DFT results

1. LaCu2 (P6/mmm): DFT-PBEsol cell parameter a 4.279 Å, unit-cell edge length c 3.741 Å, crystal density 7.445 g/cm3, average distance from each atom to its closest neighbor 2.680 Å, minimum interatomic distance 2.471 Å [lab value: a = 4.346, c = 3.82 Å (300 K, powder X-ray diffraction)]
2. Au2Ca2Pb (P4/mbm, No. 127), (100) slab, t_film = 4.0 Å: DFT (r2SCAN) WF 3.26 eV
3. AuCu2Ni6Sn3 (P-3m1, No. 164), (10-10) slab, t_film = 10.9 Å: DFT-PBE near-Fermi-level density of states (DOS, window half-width ≈ 0.2 eV) 0.620 states/eV per atom
4. Mn2NiAuSb2 (R3m), (11-20) surface, 4.3 Å film: DFT-PBEsol surface energy σ 1.03 J/m²
5. Al3GaO8Zn2 (P1, No. 1), neutral antisite Ga on the Al sublattice (site 1 of 3), supercell size: 28 atoms: DFT-PBEsol average outward movement of the atoms coordinating the defect site 0.051 Å, displacement d_max of the most displaced host atom 0.056 Å
6. Ni (nickel): LDA (VWN) near-Fermi-level density of states (DOS, window half-width ≈ 0.2 eV) 1.779 states/eV per atom, ⟨v_F⟩ 2.718 10⁵ m/s, spin polarization ratio near the Fermi energy -79.82 %, highest spin magnetic moment among all atomic sites 0.640 Bohr magnetons [lab value: ordered moment 0.62 μB (for Ni, neutron scattering)]
7. ordered Mg0.2Zn0.8O (Cm, No. 8): DFT-PBE calculated max. energy gap near E_F 1.062 eV, calculated electronic gap between occupied and empty levels 1.062 eV [lab value: Mg0.2Zn0.8O (alloy, wurtzite, P63mc): optical gap 3.75 eV (film, 300 K, nominal composition, Mg fraction 0.1725 by EDX, Tauc plot of absorption)]
8. AlGeHSr (P3m1, No. 156), (11-20) slab, t_film = 6.4 Å: DFT-PBEsol WF 4.06 eV
9. CoMnSeTe (P3m1, No. 156): MACE-MPA-0 (machine-learned potential) G_Hill 27.61 GPa, VRH Young's modulus 72.29 GPa, elastic modulus C11 102.2 GPa, elastic modulus C12 48.12 GPa, elastic modulus C13 47.94 GPa, elastic modulus C33 80.03 GPa
10. CrMnNb2P2 (Pmn2_1, No. 31), (100) slab, t_film = 5.3 Å: DFT-PBEsol average distance from each atom to its closest neighbor 2.387 Å, slab thickness d between the centres of the outermost atoms 3.717 Å, minimum interatomic distance 2.281 Å
11. Sn2SiGe3 (Cm), (010) surface, 8.4 Å film, hydrogen-capped: PBE+D3(BJ) (remark: doubtful: it includes the strain energy of another functional's geometry) E_surf with the bulk solid and H2 molecules as reference states 0.506 J/m²
12. MgO (magnesium oxide): MACE-MPA-0 (machine-learned potential) atomic volume 9.6 Å³ per atom [lab value: volume 9.34 Å³/atom (300 K, diffraction)]
13. ordered InSe0.5S0.5 (P-3m1, No. 164), neutral antisite S on the In sublattice (next to 1 In and 3 S), 32-atom supercell, elemental reference states: PBE+D3(BJ) (remark: doubtful) defect formation energy 2.36 eV
14. InS (indium monosulfide) (R3m, No. 160): PET-OMat-S+D3(BJ) (machine-learned potential) atomic volume 26.2 Å³ per atom [lab value: InS (Pnnm): volume 23.29 Å³/atom (diffraction)]
15. AgBiP2Se6 (R-3, No. 148), 2D form, 3-layer slab: r2SCAN+D3(BJ) cleavage energy E_cl 0.31 J/m²
16. Mo3SSe5, 2D form: DFT-PBE average distance from each atom to its closest neighbor 2.483 Å, thickness between the outermost atoms 3.390 Å, cell parameter a 5.704 Å, average distance from Se to its 3 nearest neighbors 2.541 Å, average distance from S to its 3 nearest neighbors 2.409 Å